tetragonal FeMnCdPb (P4mm), pressurized to 3 GPa by DFT (PBEsol) -> magnetization M 1.46 μB/atom
tetragonal Hf2SeSF4 (P4/mmm), sheared by +1.8% between the [001] and [110] axes by CHGNet 0.3.0 (machine-learned potential) -> elastic strain energy 0.459 meV/atom, σ_shear 0.359 GPa
WSSe, 2D sheet, +2.4% in-plane biaxial strain by DFT (PBEsol) (remark: without LO-TO splitting) -> highest phonon wavenumber at q = 0 (without LO–TO splitting) 409 cm-1
tetragonal Sr2TiRuS6 (I4/m) by DFT (PBE) -> ΔHf -1.20 eV per atom
hexagonal Sc2H3P3O9 (P6_3/m), (0001) biaxial strain, ε = +0.75% by hybrid DFT (HSE06) -> computed bandgap 6.64 eV
Heusler LuAu2In by PET-OMAD-S (machine-learned potential) -> average volume per atom 19.8 Å^3/atom; vs lab value: volume = 19.84 Å³/atom (diffraction)
tetragonal Ba2Zr6BCl17 (I4/m), pressurized to 0.5 GPa by MACE-MPA-0+D3(BJ) (machine-learned potential) -> average volume per atom 24.8 Å^3/atom; vs lab value: Ba2Zr6BCl17 (I4/m) at ambient pressure: volume = 25.01 Å³/atom (diffraction)
orthorhombic TaNb2WC4 (Pmm2), (001) biaxial strain, ε = +1.5% by MACE-MPA-0 (machine-learned potential) -> elastic strain energy 9.015 meV/atom, mean in-plane stress (negative in compression) 8.372 GPa
monoclinic Zr4SSe5Te2 (Pm) by PBE+D3(BJ) -> ΔHf -1.13 eV per atom
PbBi2HfO6 (R32), at 6 GPa by mBJ -> computed direct band gap 1.756 eV
antifluorite K2ReBr6 (Fm-3m) by HSE06@PBE (remark: not the ground state) -> maximum spin magnetic moment on a single atom 2.195 μB
simple cubic Bi by PET-MAD-S 1.6 (machine-learned potential) -> average volume per atom 34.5 Å^3/atom; vs lab value: Bi (R-3m): volume = 35.38 Å³/atom (diffraction)
hexagonal TaMo3Se8 (P-6m2), ε_biax = +1.6% in the (0001) plane, all other strains zero by PBE+D3(BJ) (remark: doubtful) -> density of states within about 0.4 eV of the Fermi energy 0.196 states/eV per atom
tetragonal HgAl2Te4 (I-4), pressurized to 4 GPa by DFT (PBE) -> average volume per atom 30.1 Å^3/atom
monoclinic MgZnO2 (Cm), (001) biaxial strain, ε = +1.5% by PET-OMat-S+D3(BJ) (machine-learned potential) -> average volume per atom 12.2 Å^3/atom
orthorhombic SrMn2O3 (Cmmm) by DFT (PBEsol) -> ΔHf -1.86 eV per atom